First-principles data

Within Stillinger-Weber (force field), hexagonal ZnSe (space group P63mc, no. 186) (under uniaxial strain of -0.8% in the [11-20] direction) is found to have a volume of 22.7 A^3/atom. Measurements on unstrained ZnSe (F-43m) find a volume of 22.55 Å³/atom (diffraction).